Calculated properties

At the HSE06@PBE level, SnGeSTe (R3m, No. 160) ([1-100], [0001] shear strain component = +1.12%) shows a calculated smallest direct gap of 0.528 eV. At the HSE06@PBE level, NbTaK2O6 (Fm-3m, No. 225) shows a calculated smallest direct gap of 3.668 eV. According to HSE06, Cd6S3SeTe2 (P3m1) has a calculated smallest direct gap of 0.882 eV. At the HSE06@PBE level, In3AlP4 (Cm, No. 8) shows a calculated smallest direct gap of 1.871 eV. In the lab, In3AlP4 (alloy, P63mc) shows a band gap of 2.05 eV (nanostructure, 300 K, cathodoluminescence). At the PBEsol level, WMo3S7Se (P3m1) (+2% biaxial strain in the (0001) plane) shows a calculated smallest direct gap of 0.967 eV. At the LDA level, Zn5Mg3O8 (Pm, No. 6) (Pm chemical order, 42% hetero-pairs) shows a calculated smallest direct gap of 1.615 eV. According to LDA (VWN), Cd3ZnS4 (P3m1) (+2.4% biaxial strain in the (0001) plane) has a calculated smallest direct gap of 1.153 eV. At the HSE06@PBE level, Si2CO6 (C2, No. 5) shows a calculated smallest direct gap of 8.636 eV. At the HSEsol level, alpha-quartz GeO2 shows a calculated smallest direct gap of 5.294 eV. As measured, GeO2 (P3221) has a band gap of 6.6 eV (hexagonal, quartz type). At the GW (G0W0@PBE) level, wurtzite ZnO (P63mc) (+1.6% uniaxial strain along [1-100]) shows a calculated smallest direct gap of 1.854 eV. When unstrained ZnO (wurtzite, P63mc) is measured, the band gap is 3.37 eV. According to GLLB-SC, AlBN2 (Pmm2, No. 25) (under 4.5 GPa pressure) has a calculated smallest direct gap of 4.670 eV. According to HSE06@PBE, ZnCd2MgSe4 (Amm2, No. 38) (-3.6% axial strain in the [100] direction) has a calculated smallest direct gap of 1.847 eV.